DFT-r2SCAN run on hafnium titanium niobium nitride (Hf4TiNbN6) (space group No. 156) finished: computed band gap = 0.00 eV
SevenNet-l3i5 (machine-learned potential) run on chromium diphosphide (space group No. 187) finished: bulk modulus = 170 GPa
HSE06+D3 run on C18H16Cl2N4Pd (space group P-1), at 2 GPa finished: volume = 9.5 Å³/atom; vs expt.: C18H16Cl2N4Pd (P-1) at ambient pressure: volume 10.83 Å³/atom (293 K, diffraction)
vdW-DF2 run on chromium zirconium sulfide (Cr2ZrS4) (space group No. 12), spins alternating (010) planes finished: net magnetic moment = 0.00 μB/atom
DFT-r2SCAN run on Hf4MnFe3 (space group P4/mmm), at 2 GPa finished: change in volume = -1.136 %
revM06 run on NiAs-type BaO (space group P63/mmc), -1.6% biaxial strain in the (11-20) plane finished: computed smallest direct gap = 5.401 eV, median energy of the optical transitions = 11.09 eV; vs expt.: unstrained BaO (NaCl type, Fm-3m): smallest direct gap 3.98 eV (single crystal, 2 K, direct gap at X point)
MACE-MPA-0 (machine-learned potential) run on YGaCu2O2Se2 (space group No. 99) (remark: without LO-TO splitting) finished: highest zone-center phonon frequency = 468 cm-1
r2SCAN+rVV10 run on ordered W0.5Mo0.5Se0.25Te1.75 (space group No. 156), +1% uniaxial strain along [1-100] finished: mean transverse strain = -0.187 %